DFT results

r²SCAN run on YRh₄B₄ [P4₂/n] finished: volume = 12.4 Å³ per atom; vs experiment: YRh4B4 (P42/nmc): volume 11.59 Å³/atom (diffraction)
r²SCAN+rVV10 run on BaAg₂BiP [P4/nmm] finished: volume = 24.8 Å³ per atom